Calculated properties

aluminium arsenide
functional: PBE
longitudinal speed of sound: 5.79 km/s
transverse speed of sound: 3.33 km/s
Debye temperature: 382 K
lab value: longitudinal speed of sound 5.7 km/s (approximate, derived from GaAs/AlAs superlattice line frequencies with elastic model, along growth axis, Raman folded acoustic phonons), Debye temperature 417 K (cubic, 300 K)

half-Heusler titanium cobalt antimonide
functional: PBE
longitudinal speed of sound: 5.72 km/s
transverse speed of sound: 3.20 km/s
Debye temperature: 411 K
lab value: longitudinal speed of sound 5.699 km/s, transverse speed of sound 3.23 km/s (half-Heusler, ceramic), Debye temperature 417 K (half-Heusler, from elastic constants, sound velocity measurement)

indium metal [I4/mmm]
functional: vdW-DF-cx
longitudinal speed of sound: 2.73 km/s
transverse speed of sound: 1.08 km/s
Debye temperature: 120 K
lab value: longitudinal speed of sound 2460 m/s (A6 (tetragonal)), transverse speed of sound 0.74 km/s (293 K), Debye temperature 109 K (tetragonal)

rubidium graphite [Fddd]
functional: revTPSS
longitudinal speed of sound: 8.73 km/s
transverse speed of sound: 5.28 km/s
Debye temperature: 345 K
lab value: Debye temperature 361.9 K (calorimetric, low-temperature calorimetry)

zinc-blende cadmium monosulfide
functional: r2SCAN
longitudinal speed of sound: 4.20 km/s
transverse speed of sound: 1.90 km/s
Debye temperature: 214 K
lab value: CdS (hexagonal, point group 6mm, P63mc): transverse speed of sound 1800 m/s (single crystal, shear mode); CdS (wurtzite, P63mc): longitudinal speed of sound 4.24 km/s, Debye temperature 219 K (0 K)

AlB2-type tantalum diboride
functional: LAK
longitudinal speed of sound: 6.91 km/s
transverse speed of sound: 4.07 km/s
Debye temperature: 636 K
lab value: Debye temperature 452 K (calorimetric, low-temperature heat capacity)

A15 Cr3Ir
functional: revPBE
longitudinal speed of sound: 5.53 km/s
transverse speed of sound: 3.06 km/s
Debye temperature: 431 K
lab value: Debye temperature 449 K (A15)

YAG (yttrium aluminium garnet) [Ia-3d]
functional: revPBE+D3
longitudinal speed of sound: 8.35 km/s
transverse speed of sound: 4.82 km/s
Debye temperature: 720 K
lab value: longitudinal speed of sound 8.6 km/s (garnet, single crystal), transverse speed of sound 4.95 km/s (Voigt-Reuss-Hill average of measured elastic constants), Debye temperature 754 K (cubic, single crystal)

hexagonal tungsten monocarbide
functional: r2SCAN+D3
longitudinal speed of sound: 7.20 km/s
transverse speed of sound: 4.39 km/s
Debye temperature: 660 K
lab value: longitudinal speed of sound 6.9 km/s, transverse speed of sound 4.18 km/s (ultrasonic), Debye temperature 493 K (calorimetric)

C15 Bi2Cs
functional: SCAN
longitudinal speed of sound: 2.48 km/s
transverse speed of sound: 1.25 km/s
Debye temperature: 124 K
lab value: Debye temperature 123 K (single crystal, calorimetric, low-temperature specific heat)

alpha-caesium chloride [Pm-3m]
functional: PBE
longitudinal speed of sound: 2.55 km/s
transverse speed of sound: 1.41 km/s
Debye temperature: 136 K
lab value: longitudinal speed of sound 2.839 km/s (CsCl structure, polycrystal, derived from elastic constants and density, VRH average), transverse speed of sound 1.576 km/s (CsCl type, 293 K, Hill average from single-crystal constants, ultrasonic pulse), Debye temperature 175 K

AlB2-type magnesium diboride [P6/mmm]
functional: vdW-DF2
longitudinal speed of sound: 10.4 km/s
transverse speed of sound: 6.41 km/s
Debye temperature: 949 K
lab value: Debye temperature 1050 K (fitted between 20 and 50 K, from the heat capacity's T³ term, on a powder)

Nb3Au [Pm-3n]
functional: r2SCAN+rVV10
longitudinal speed of sound: 5.03 km/s
transverse speed of sound: 2.49 km/s
Debye temperature: 312 K
lab value: Debye temperature 280 K (A15, calorimetric)

Ba2BiFeS5 [Pnma]
functional: LDA
longitudinal speed of sound: 3.70 km/s
transverse speed of sound: 2.08 km/s
Debye temperature: 235 K

caesium thiocyanate [Pnma]
functional: MS2
longitudinal speed of sound: 2.46 km/s
transverse speed of sound: 1.20 km/s
Debye temperature: 128 K
lab value: Debye temperature 132 K (from elastic constants, from room-temperature ultrasonic elastic constants)

alpha-Sm [R-3m]
functional: PBE+D3
longitudinal speed of sound: 3.04 km/s
transverse speed of sound: 1.78 km/s
Debye temperature: 184 K
lab value: longitudinal speed of sound 2.875 km/s (293 K), transverse speed of sound 1.64 km/s, Debye temperature 169 K (calorimetric)